Calculated properties

Formula & Symmetry & Case & Functional & Computed bandgap [eV] & measured \\
\hline
KAg2PS4 & I-42m & on the r2SCAN structure & DD-RSH-CAM with spin-orbit coupling & 2.95 & optical gap 2.92 eV (at an unstated temperature, from a Tauc plot) \\